Computed values

Se8 Sn3 Zr1 [P2/m] by r²SCAN+D3(BJ) -> theoretical VBM–CBM gap 0.38 eV
Ag3Zn3Al2 [C2/m] by MACE-MPA-0 (machine-learned potential) -> shear modulus (VRH average) 17.86 GPa, Hill-averaged Young's modulus 49.58 GPa, polycrystalline Poisson's ratio ν (Hill average) 0.388, isotropic aggregate V$_{P}$ 3.686 km s⁻¹, v$_{t}$ (polycrystal) 1.575 km s⁻¹, Debye temperature derived from elastic moduli 208.0 K
Cd1 Cs2 Mg3 Na2 Sb4 [Cm] by r²SCAN -> average electron effective mass 0.20 m₀
cadmium(II) iodide [P$\bar{3}$m1], isolated sheet, 2 layers by r²SCAN+D3(BJ) -> theoretical direct gap E$_{g}$,dir 2.990 eV; vs expt.: CdI2 (P63mc): smallest direct gap 3.8 eV (at an unstated temperature, by optical reflectivity, on a single crystal)
SnPt3S4Se4 [Cm] by optB88-vdW -> theoretical VBM–CBM gap 0.25 eV
Cu7AuIn [Imm2] by PBEsol -> electronic DOS in a window of about ±0.4 eV centered on the Fermi energy 0.311 states/eV per atom, mixing energy relative to Au$_{8}$In and Cu$_{8}$In in the C2/m structure -14.92 meV atom⁻¹
(11$\bar{2}$0) C1 Hf2 Mg1 surface [R3m], 4.9 Å film by r²SCAN -> average nearest-neighbour interatomic distance 2.387 Å, height difference between the highest and lowest nuclei in the film 3.143 Å, separation of the closest pair of atoms 2.122 Å
Sr2Ir4InSb3 [P-4m2], neutral Sb vacancy (5-fold site), 40-atom cell, from the pure elements by LDA (remark: doubtful: it includes the strain energy of another functional's geometry) -> defect formation enthalpy ΔH$_{f}$ 3.95 eV
Ba2 Bi2 Ca1 Sr1 [P$\bar{4}$m2] by r²SCAN+rVV10 -> atomic volume 40.4 Å3/atom
cubic perovskite sodium niobium oxide by r²SCAN -> atomic volume 12.3 Å3/atom; vs expt.: volume 12.24 Å³/atom (diffraction)
(001) bismuth oxyselenide surface [C2/c], 8.6 Å film by PBEsol -> ionization potential (IP) 5.92 eV; vs expt.: Bi2O2Se (I4/mmm): ionisation energy 5.1 eV (n-type, valence band level)
Ba1 Ca1 Fe2 O6 [P4/mmm], Cd dopant on a Ca site (Cd$_{Ca}$), 1 in 4 by HSE06 (remark: doubtful: it includes the strain energy of another functional's geometry) -> substitution energy 5.00 eV
Ge2 Ir1 Ni3 [Pmc2$_{1}$], neutral Ge vacancy (V$_{Ge}$) (next to 4 Ir and 5 Ni), 24-atom cell by HLE17 -> electronic DOS in a window of about ±0.4 eV centered on the Fermi energy 0.605 states/eV per atom
O2 Sb3 Sr6 [I4/mmm] by HSE06 (remark: doubtful: it includes the strain energy of another functional's geometry) -> ΔH$_{f}$ -1.70 eV atom⁻¹
Ga8 Mg3 Sr3 [C2/m] by SG4 -> electronic DOS in a window of about ±0.4 eV centered on the Fermi energy 0.324 states/eV per atom
Y2CoZn [Fm-3m], (110) surface, 4.8 Å film by r²SCAN -> work function Φ 2.92 eV
rhombohedral ScCuO$_{2}$, Mo dopant on a Sc site (Mo$_{Sc}$), 1 in 7 by HSE06 (remark: doubtful) -> net spin magnetisation per cell 3 Bohr magnetons, largest on-site spin moment 2.498 Bohr magnetons
barium holmium tantalate [Fm$\bar{3}$m], vanadium dopant on a Ta site, 1 in 4 by PBEsol -> net spin magnetisation per cell 16 Bohr magnetons, largest on-site spin moment 3.855 Bohr magnetons
C1 Ge2 La2 Mn2 [C2/m] by HSE06 -> electronic DOS in a window of about ±0.2 eV centered on the Fermi energy 0.409 states/eV per atom
(010) Fe1 Mn1 S3 surface [P2$_{1}$/m], 8.1 Å film by PBEsol+DMFT -> highest long-lived on-site d-electron moment in the paramagnetic (PM) phase 2.138 Bohr magnetons, largest instantaneous d-electron local moment 2.696 Bohr magnetons
(101) Ca1 Mn1 Sb2 surface [P4/nmm], 11.9 Å film by PBEsol+DMFT (remark: not the ground state) -> highest long-lived on-site d-electron moment in the paramagnetic (PM) phase 3.422 Bohr magnetons, largest instantaneous d-electron local moment 3.576 Bohr magnetons
Ge2 O5 Sr1 [C2/c] by HSE06 -> theoretical largest E$_{g}$ near the Fermi energy 4.349 eV, theoretical ε(lowest unoccupied) − ε(highest occupied) 4.349 eV
Cr1 Hf2 N4 Ti1 [I$\bar{4}$m2], Fe dopant on a Cr site (Fe$_{Cr}$), 1 in 4 by HSE06 (remark: doubtful) -> net spin magnetisation per cell 12.99 Bohr magnetons
Sn4SO2Se3Te2 [Pm] by PBEsol (remark: doubtful: it includes the strain energy of another functional's geometry) -> mixing energy relative to Sn$_{4}$S$_{3}$Se$_{3}$Te$_{2}$ and Sn$_{4}$O$_{3}$Se$_{3}$Te$_{2}$ in the Pm structure 4.394 meV atom⁻¹
(100) Ga2 Ti1 Zr2 surface [P4/mbm], 3.5 Å film by r²SCAN+SOC -> net magnetization 0.69 μB per atom
Al1 Cd1 Sb1 Se1 [R3m], Sn dopant on a Sb site (Sn$_{Sb}$), 1 in 16 by PET-OMat-S (machine-learned potential) -> substitution energy 0.92 eV
(001) Mn1 Se8 Ti4 surface [F$\bar{4}$3m], 15.5 Å film by PET-OMat-S (machine-learned potential) -> specific surface energy 0.18 J/m^2
Co5 Pd3 [Amm2] by SevenNet-0 (machine-learned potential) -> v$_{t}$ (polycrystal) 2.088 km s⁻¹, Debye temperature derived from elastic moduli 299.4 K
S2 Se2 Sn1 V1 [P$\bar{3}$m1], Ga dopant on a vanadium site (Ga$_{V}$), 1 in 4 by SevenNet-l3i5 (machine-learned potential) (remark: doubtful: it includes the strain energy of another functional's geometry) -> substitution energy 0.75 eV
Cs2NbSeCl5 [I4mm], Br substituting for Se, 1 in 4 by HSE06 (remark: doubtful) -> theoretical largest E$_{g}$ near the Fermi energy 1.520 eV
(001) Mg2 Pt1 Sr1 surface [Cmcm], 8.1 Å film by r²SCAN+SOC -> work function Φ 3.21 eV
(010) Cd2 Pb1 Se1 Te2 surface [Cm], 6.8 Å film by PBEsol -> theoretical VBM–CBM gap 1.22 eV